2H-WSSe, -2% biaxial strain parallel to (0001) / optB88-vdW / calculated band gap 1.0 eV; vs observed: WSSe (P3m1): optical gap 1.9 eV (film, 1 layer, 0 K, photoluminescence)
zinc-blende GaN [F4̄3m, #216] / HSEsol / calculated band gap 2.8 eV; vs observed: band gap 3.28 eV (zincblende)
orthorhombic W₃MoSe₄Te₄ [Pmm2, #25], under uniaxial strain of +2% in the [001] direction, other dimensions fixed / LDA / calculated band gap 0.7 eV
Li8GeO6 [P63cm], +1% uniaxial strain along [1-100] / WC / calculated band gap 3.6 eV
2H-BaMnO₃ [P6₃/mmc, #194], +2% biaxial strain parallel to (101̄0) / PBEsol+U (remark: not the ground state) / calculated band gap 1.7 eV
hexagonal NaS [P6₃/mmc, #194], initialized in the NiAs-type phase / PBE+D3(BJ) / calculated band gap 0.0 eV
hexagonal Zn₂Ga₂O₅ [P6₃/mmc, #194], lattice parameters set to Zn₂In₂O₅ values / HSE06@PBE / calculated band gap 2.2 eV
cubic GaTe [F4̄3m, #216] / r2SCAN / calculated band gap 0.0 eV; vs observed: GaTe (layered, C2/m): band gap 1.66 eV (300 K)
rhombohedral Ba₄HfO₆ [R3̄c, #167], uniaxially strained by +1.5% along [0001] / HSE06 / calculated band gap 4.6 eV
rhombohedral NiFe [R3̄m, #166] / PBE / calculated band gap 0.0 eV
triclinic Zr₂Br₃Cl₅ [P1, #1], +2% biaxial strain parallel to (001) / LDA / calculated band gap 3.0 eV
hexagonal InGaSe₂ [P6₃mc, #186] / rVV10 / calculated band gap 0.0 eV